Experimentally, the (111) surface of Cu2O (Pn-3m) has an ionisation energy of 5.62 eV (cuprite, simple cubic, (111) face, 300 K, photoemission with 6 eV laser light). PBE predicts that the (111) face of cuprite Cu2O (4.9 Å film) has an IP of 5.28 eV.
PBEsol gives Cu substituting for Zn (site 2 of 5) in MgZn5S3Te3 in Pm (1 in 10) (remark: doubtful) a net spin magnetisation per cell of 0.278 Bohr magnetons and a max. atomic spin moment ms of 0.050 Bohr magnetons.
PBEsol gives the (11-20) face of CdMnTe2 in P-3m1 (4.1 Å film) an electron affinity (EA) of 4.51 eV.
r²SCAN predicts that the (11-20) face of Cr2SbTe in P-6m2 (4.0 Å film) (remark: doubtful: it includes the strain energy of another functional's geometry) has a surface energy per unit area of 0.44 J m-2.